Computed values

| Compound | Space group | Case | Method | Remark | Result | expt. |
|---|---|---|---|---|---|---|
| orthorhombic CuTaS<sub>3</sub> | Pnma | - | optB88-vdW | - | mean electron effective mass 0.85 electron masses | - |
| monoclinic SnGe<sub>3</sub>Se<sub>3</sub>Te | Pm | -0.75% uniaxial strain along [010] | LDA | - | hole mass (harmonic mean over directions) 0.385 m_e | - |
| TiAsCl | P3m1 | +2% biaxial strain in the (0001) plane | optB88-vdW | - | energy relative to the unstrained cell 6.133 meV/atom; mean in-plane stress, positive in tension 2.165 GPa | - |
| TiNb3O8 | Immm | -1% biaxial strain in the (001) plane | r2SCAN | - | lattice constant a 5.881 Å; lattice constant b 6.661 Å; lattice constant c 6.906 Å; density 5.581 g/cm³; mean distance to the nearest neighbour 1.966 Å; shortest distance from Ti to its first shell of neighbours 1.929 Å | - |
| monoclinic CdHg<sub>5</sub>Te<sub>6</sub> | C2 | - | LDA | without LO-TO splitting | highest zone-center phonon frequency 180 cm⁻¹ | - |
| hexagonal Bi<sub>2</sub>GaAlO<sub>6</sub> | P-6m2 | - | SevenNet-0+D3(BJ) (machine-learned potential) | - | elastic constant C44 91.73 GPa | - |
| hexagonal InGaS<sub>2</sub> | P-6m2 | - | PBE+D3(BJ) | - | lowest optical phonon at the zone centre (negative if imaginary) 24.93 cm⁻¹ | - |
| HgSTe4 | Pmmn | at 1.5 GPa | PET-MAD-S 1.6 (machine-learned potential) | - | volume 28.4 Å³ per atom | - |
| tetragonal W<sub>3</sub>MoO<sub>12</sub> | P4 | +2% biaxial strain in the (001) plane | HSE06@PBE | - | calculated smallest direct gap 1.808 eV | - |
| monoclinic V<sub>2</sub>FeNiS<sub>2</sub> | Pm | - | PET-OMat-S (machine-learned potential) | - | formation energy -0.36 eV per atom | - |
| cubic GeTe | Fm-3m | - | r2SCAN | - | density 6.251 g/cm³; mean distance to the nearest neighbour 2.985 Å; lattice constant a 5.970 Å; mean distance from the Te site to its 6 nearest neighbours 2.985 Å | density = 6.14 g/cm³ (halite), a = 6.02 Å (cubic) |
| hexagonal SiO<sub>2</sub> | P6<sub>3</sub>22 | - | rSCAN | - | calculated smallest direct gap 6.017 eV | SiO2 (P42/mnm): optical gap = 8.75 eV (single crystal, 290 K, optical absorption threshold) |